Computed values

compound, symmetry, system, method, remark, highest zone-center phonon frequency [cm-1], experiment
TiMo3Se2Te6, P3m1, -2% uniaxial strain along [1-100], r²SCAN+rVV10, without LO-TO splitting, 328, -
Ba2ZrTiO6 (barium zirconium titanium oxide), Fm-3m, -, DFT-PBEsol, without LO-TO splitting, 779, -
Ba2Zn2AsSbF2, P4mm, -, DFT-r2SCAN, without LO-TO splitting, 261, -
RbTlSe (rubidium thallium selenide), R3m, -, DFT (LDA), without LO-TO splitting, 139, -
Ag2Ga2S3Te, P3m1, in the In2Ga2S3Te lattice, rVV10, without LO-TO splitting, 306, -
CuCdGaS3 (copper cadmium gallium sulfide), Cm, "(001) biaxial strain, ε = +3%", DFT-PBEsol, without LO-TO splitting, 359, -
Sr2ScNbO6, R-3, -, DFT-HSE06, without LO-TO splitting, 836, -
HfPdPb, F-43m, -, PET-OMat-S (machine-learned potential), without LO-TO splitting, 164, -
titanium monoselenide, P63/mmc, -1% uniaxial deformation along [0001], DFT (LDA), without LO-TO splitting, 283, -
VSnS2Se2, P-3m1, -, r²SCAN+D3(BJ), without LO-TO splitting, 374, -
AlB2-type niobium diboride, P6/mmm, strained +3.6% in shear between [11-20] and [0001], DFT-r2SCAN, without LO-TO splitting, 801, -
Cs2ZnH4 (cesium zinc hydride), I4/mmm, -, DFT-PBEsol, without LO-TO splitting, 1246, -
indium nitride, P-6m2, -, DFT-r2SCAN, without LO-TO splitting, 302, "InN (F-43m): highest zone-centre phonon 457 cm⁻¹ (film, Raman scattering)"
LiCd2GaTe4 (lithium cadmium gallium telluride), I-42m, under 3 GPa, DFT-PBEsol, without LO-TO splitting, 374, -
intermetallic V2NbFe, Fm-3m, -, SevenNet-0 (machine-learned potential), without LO-TO splitting, 228, -
CuBS2, I-42d, -, DFT-PBEsol, without LO-TO splitting, 659, -
hexagonal diamond tin, P63/mmc, -, GFN1-xTB (tight binding), without LO-TO splitting, 224, "Sn (beta-Sn, body-centred tetragonal, I41/amd): highest zone-centre phonon 125.1 cm⁻¹ (300 K, Raman scattering)"
intermetallic NbRuPt2, P4/mmm, -, DFT-HSE06, without LO-TO splitting, 215, -
Zr2TiS3H3I3, Cm, -, r²SCAN+D3(BJ), without LO-TO splitting, 1171, -
Rh3Zn2Sb (rhodium zinc antimonide), P-3m1, -, DFT-PBEsol, without LO-TO splitting, 206, -
Cs2PdBr3Cl, Amm2, -, PET-MAD-S 1.6+D3(BJ) (machine-learned potential), without LO-TO splitting, 291, -
Sn2HgZn3Te6 (tin mercury zinc telluride), P3m1, -, MACE-MPA-0 (machine-learned potential), without LO-TO splitting, 168, -
scheelite-type barium molybdate, -, +1.6% uniaxial deformation along [100], DFT-r2SCAN, without LO-TO splitting, 906, unstrained BaMoO4 (I41/a): highest zone-centre phonon 892 cm⁻¹ (spontaneous Raman)
Nb2PtS4Se2, P3m1, -, rVV10, without LO-TO splitting, 358, -